DFT results

Calculations on Ca4BiSbO [I4mm] with r2SCAN and r2SCAN+rVV10 yield a n (E ⊥ c) of 2.894 and a refractive index n$_{c}$ (E ∥ c) of 2.781.
With DFT (r2SCAN), we obtain for La$_{3}$InS$_{6}$ [P2$_{1}$2$_{1}$2] a refractive index for light polarized along the a axis of 2.621, a refractive index for polarisation parallel to the b-axis of 2.682 and a refractive index n$_{c}$ (E ∥ c) of 2.615.
With r2SCAN and r2SCAN+rVV10, we obtain for ZnInGaTe$_{4}$ [I-4] a n (E ⊥ c) of 3.017 and a refractive index n$_{c}$ (E ∥ c) of 2.975.
Calculations on CaBr$_{2}$·6H$_{2}$O [P321] with DFT (r2SCAN) yield a n (E ⊥ c) of 1.620 and a refractive index n$_{c}$ (E ∥ c) of 1.574.
With r2SCAN and r2SCAN+rVV10, we obtain for PtOF2 [Pca21] a refractive index for light polarized along the a axis of 2.557, a refractive index for polarisation parallel to the b-axis of 1.980 and a refractive index n$_{c}$ (E ∥ c) of 2.537.
Calculations on Cu$_{2}$Al$_{2}$Te$_{3}$Se [C2] with r2SCAN and r2SCAN+rVV10 yield an index of refraction (polarization at polar angle 27° from z, azimuth 0° from x) of 2.865, a refractive index for polarisation parallel to the b-axis of 2.868 and an index of refraction (polarization at polar angle 63° from z, azimuth 180° from x) of 2.884.
With DFT (r2SCAN), we obtain for K6MgO4 [P63mc] a n (E ⊥ c) of 1.708 and a refractive index n$_{c}$ (E ∥ c) of 1.720.
Calculations on YInS$_{3}$ [Ama2] with r2SCAN and r2SCAN+rVV10 yield a refractive index for light polarized along the a axis of 2.334, a refractive index for polarisation parallel to the b-axis of 2.059 and a refractive index n$_{c}$ (E ∥ c) of 2.351.
Calculations on BaSrSnSe$_{4}$ [Ama2] with DFT (r2SCAN) yield a refractive index for light polarized along the a axis of 2.326, a refractive index for polarisation parallel to the b-axis of 2.292 and a refractive index n$_{c}$ (E ∥ c) of 2.371.
With DFT (r2SCAN), we obtain for BaSrMgBi$_{2}$ [Cmc2$_{1}$] a refractive index for light polarized along the a axis of 3.227, a refractive index for polarisation parallel to the b-axis of 3.195 and a refractive index n$_{c}$ (E ∥ c) of 3.180.
Calculations on molybdenum(IV) telluride [P-6m2] with DFT (r2SCAN) yield a n (E ⊥ c) of 4.256 and a refractive index n$_{c}$ (E ∥ c) of 2.653. As measured, MoTe2 (2H, P63/mmc) has a refractive index of 4.84 (at 1550 nm, in the basal plane, spectroscopic ellipsometry) and a refractive index of 3.3 (at 1550 nm, along c, spectroscopic ellipsometry).
With DFT (r2SCAN), we obtain for zirconium oxide [Pca2$_{1}$] a refractive index for light polarized along the a axis of 2.218, a refractive index for polarisation parallel to the b-axis of 2.286 and a refractive index n$_{c}$ (E ∥ c) of 2.230. In experiments on ZrO2 (phase not stated), the refractive index is 2.13 and the refractive index is 2.14 (at 760 nm).
With DFT (r2SCAN), we obtain for CuBSeS [Cc] an index of refraction (polarization at polar angle 32° from z, azimuth 180° from x) of 2.830, a refractive index for polarisation parallel to the b-axis of 2.902 and an index of refraction (polarization at polar angle 58° from z, azimuth 0° from x) of 2.940.
Calculations on Ag$_{2}$SiTe$_{2}$Se [Cmc2$_{1}$] with r2SCAN and r2SCAN+rVV10 yield a refractive index for light polarized along the a axis of 3.127, a refractive index for polarisation parallel to the b-axis of 2.983 and a refractive index n$_{c}$ (E ∥ c) of 3.234.
Calculations on Ge2OF4 [Cc] with DFT (r2SCAN) yield an index of refraction (polarization at polar angle 31° from z, azimuth 0° from x) of 1.525, an index of refraction (polarization at polar angle 59° from z, azimuth 180° from x) of 1.551 and a refractive index for polarisation parallel to the b-axis of 1.568.
With DFT (r2SCAN), we obtain for Pr$_{4}$O$_{4}$Se$_{3}$ [Amm2] a refractive index for light polarized along the a axis of 3.334, a refractive index for polarisation parallel to the b-axis of 2.337 and a refractive index n$_{c}$ (E ∥ c) of 2.218.
With r2SCAN and r2SCAN+rVV10, we obtain for NaBaBi [P-62m] a n (E ⊥ c) of 3.071 and a refractive index n$_{c}$ (E ∥ c) of 3.114.
With r2SCAN and r2SCAN+rVV10, we obtain for GaSe$_{2}$ [P1] an index of refraction (polarization at polar angle 42° from z, azimuth 33° from x) of 2.518, an index of refraction (polarization at polar angle 78° from z, azimuth 137° from x) of 2.715 and an index of refraction (polarization at polar angle 50° from z, azimuth −123° from x) of 3.463.
With r2SCAN and r2SCAN+rVV10, we obtain for AuBrF$_{6}$ [P2$_{1}$] an index of refraction (polarization at polar angle 58° from z, azimuth 180° from x) of 1.494, an index of refraction (polarization at polar angle 32° from z, azimuth 0° from x) of 1.681 and a refractive index for polarisation parallel to the b-axis of 1.851.
Calculations on Se$_{2}$S [C2] with r2SCAN and r2SCAN+rVV10 yield a refractive index for polarisation parallel to the b-axis of 2.489, a refractive index for light polarized along the a axis of 2.678 and a refractive index n$_{c}$ (E ∥ c) of 3.341.
Calculations on YCuTe$_{2}$ [P3m1] with r2SCAN and r2SCAN+rVV10 yield a n (E ⊥ c) of 3.294 and a refractive index n$_{c}$ (E ∥ c) of 3.266.
Calculations on aluminium thiophosphate [I222] with DFT (r2SCAN) yield a refractive index for light polarized along the a axis of 2.181, a refractive index for polarisation parallel to the b-axis of 1.866 and a refractive index n$_{c}$ (E ∥ c) of 1.940.
Calculations on HgRb$_2$SnTe$_4$ [I$\bar{4}$2m] with r2SCAN and r2SCAN+rVV10 yield a n (E ⊥ c) of 2.530 and a refractive index n$_{c}$ (E ∥ c) of 3.106.
Calculations on 24R-carborundum [R3m] with DFT (r2SCAN) yield a n (E ⊥ c) of 2.557 and a refractive index n$_{c}$ (E ∥ c) of 2.587. Measurements on SiC (6H, P63mc) find a refractive index of 2.65 (at 620 nm, in the basal plane, 293 K) and a refractive index of 2.68 (at 620 nm, along c, 293 K).
With r2SCAN and r2SCAN+rVV10, we obtain for Si$_{2}$Te$_{3}$S [Cm] an index of refraction (polarization at polar angle 0° from z, azimuth 0° from x) of 2.161, a refractive index for light polarized along the a axis of 2.491 and a refractive index for polarisation parallel to the b-axis of 2.787.
Calculations on AgIn$_{3}$Se$_{5}$ [P1] with r2SCAN and r2SCAN+rVV10 yield an index of refraction (polarization at polar angle 13° from z, azimuth 134° from x) of 2.706, an index of refraction (polarization at polar angle 82° from z, azimuth 5° from x) of 2.748 and an index of refraction (polarization at polar angle 80° from z, azimuth −87° from x) of 2.776.
Calculations on Cd$_{3}$Zn$_{2}$TeSe$_{4}$ [Imm2] with DFT (r2SCAN) yield a refractive index for light polarized along the a axis of 2.610, a refractive index for polarisation parallel to the b-axis of 2.647 and a refractive index n$_{c}$ (E ∥ c) of 2.598.
Calculations on WOBr4 [I4] with DFT (r2SCAN) yield a n (E ⊥ c) of 2.540 and a refractive index n$_{c}$ (E ∥ c) of 2.312.
Calculations on SrCaGe$_{2}$N$_{4}$ [I-4] with DFT (r2SCAN) yield a n (E ⊥ c) of 2.321 and a refractive index n$_{c}$ (E ∥ c) of 2.229.
Calculations on CuGaCl$_{4}$ [P-42c] with DFT (r2SCAN) yield a n (E ⊥ c) of 1.758 and a refractive index n$_{c}$ (E ∥ c) of 1.827.
Calculations on BaCa$_{3}$(CO$_{3}$)$_{4}$ [R32] with DFT (r2SCAN) yield a n (E ⊥ c) of 1.669 and a refractive index n$_{c}$ (E ∥ c) of 1.507.
With DFT (r2SCAN), we obtain for MgZnS$_{2}$ [I-42d] a n (E ⊥ c) of 2.118 and a refractive index n$_{c}$ (E ∥ c) of 2.133.